Computed values

Compound & Symmetry & Case & experiment & Functional & Remark & Result \\
\hline
rutile tin dioxide & P4_2/mnm & - & volume = 11.97 Å³/atom (diffraction) & r²SCAN & - & volume 12 Å³ per atom \\
Co3LiO5 & Cm & - & - & r2SCAN+U, of the electrons alone, at long wavelengths & - & birefringence δ 0.428; optical refractive index 2.620 \\
Sc2(CN2)3 & R-3c & - & - & r²SCAN & - & volume 13 Å³ per atom \\
Cd4KP3 & R-3m & - & - & DD-RSH-CAM with spin-orbit coupling & - & calculated VBM–CBM gap 0.6 eV \\
ThCeN2Te & Cmmm & - & - & Boltzmann equation in r2SCAN & - & average κL at 300 K (BTE, r2SCAN) 6.26 W m-1 K-1 \\
IrY2I2 & P-3m1 & - & - & DFT-LDA & - & calculated VBM–CBM gap 0.0 eV \\
europium ditelluride & P4/nmm & - & - & r2SCAN+rVV10 & the magnetic order is undecided & spin polarization ratio at the Fermi energy (absolute value) 75 % \\
Sc2ZrIn & P4/mmm & compare: mixture & - & LDA against the same mixture & - & LDA energy relative to the mixture of competing phases 21 meV per atom \\
BeCrP4 & P2/m & - & - & r²SCAN & - & formation enthalpy -0.2 eV per atom \\
chlorine nitrate & P2_1/m & - & - & vdW-DF3-opt2 & - & volume 16 Å³ per atom \\
AlPtIrLi & R3m & - & - & r²SCAN & - & magnetic moment per atom 0.0 μB/atom \\
corderoite (Hg3S2Cl2) & I213 & - & optical gap = 3.2 eV & HSE & - & calculated Eg (direct) 3.14 eV \\
Hg2BOF3 & Cm & - & - & the Bethe-Salpeter equation (on r2SCAN's bands) & - & lowest singlet exciton binding energy from the Bethe–Salpeter equation 0.521 eV; first bright exciton energy above S1 0.000 meV; E(first non-dark singlet) − E(S1) 0.000 meV; total oscillator strength f_tot of the first bright exciton 5.60 per nm³; oscillator strength f of the lowest-energy bright exciton, maximized over light polarization 16.8 per nm³; ΔEST 392.0 meV \\
LiCl3·2H2O & P2/m & - & - & r2SCAN+rVV10 & - & magnetic moment per atom 0.0 μB/atom \\
GaMgF5 & C222_1 & - & - & r2SCAN+rVV10 & - & calculated VBM–CBM gap 6.8 eV \\
MgZr & Pm-3m & - & - & r²SCAN & - & crystallographic density Dx 4.40 g/cm3; cohesive energy per atom 3.62 eV per atom; density of states at the Fermi energy 0.485 per eV per atom \\